Crystal & Symmetry & Case & Method & E$_{f}$ [eV/atom] & observed \\
\hline
LaAlO$_{3}$ & C2/m, monoclinic & - & r²SCAN & -3.38 & LaAlO3 (perovskite, R-3c): formation enthalpy -1801.6 kJ/mol (298 K) \\
CrMoF$_{7}$ & P1, triclinic & - & r2SCAN+U+rVV10 & -2.84 & - \\
Ba$_{2}$IrO$_{3}$N & Immm, orthorhombic & - & r²SCAN & -1.74 & - \\
Na2CoSn5 & I-42d & - & r²SCAN & -0.01 & - \\
Mo$_{2}$As$_{3}$ & C2/m, monoclinic & spin-unpolarized & r2SCAN+rVV10 & -0.14 & - \\
CoHfSnO$_{6}$ & P321, trigonal & - & r2SCAN+U+rVV10 & -2.20 & - \\
Ga$_{2}$O$_{3}$ & I4/m, tetragonal & - & r²SCAN & -1.92 & Ga2O3 (C2/m): formation enthalpy -1089 kJ/mol, or -2.258 eV/atom (298 K, Kubaschewski thermochemical tables) \\
SrCrCoPdP$_{3}$ & P2$_{1}$/m, monoclinic & - & r²SCAN & -0.64 & - \\
CaY$_{2}$Ag$_{2}$O$_{5}$ & Pmmn, orthorhombic & - & r²SCAN & -2.50 & - \\
ScGaO & P-3 & - & r²SCAN & -2.29 & - \\
NiZn$_{2}$Al & P4/mmm, tetragonal & - & r²SCAN & -0.23 & - \\
NiScO$_{3}$ & Cmcm, orthorhombic & - & r2SCAN+U & -2.34 & - \\
Co2BPSe6 & Pmn21 & - & r2SCAN+rVV10 & -0.15 & - \\
Ta$_{2}$MoN$_{5}$ & P-1, triclinic & - & r²SCAN & -0.94 & - \\
Co2Be9Ge & P-4m2 & - & r²SCAN & -0.14 & - \\
TlFeTe₂ & No. 119 & - & r2SCAN+rVV10 & -0.14 & - \\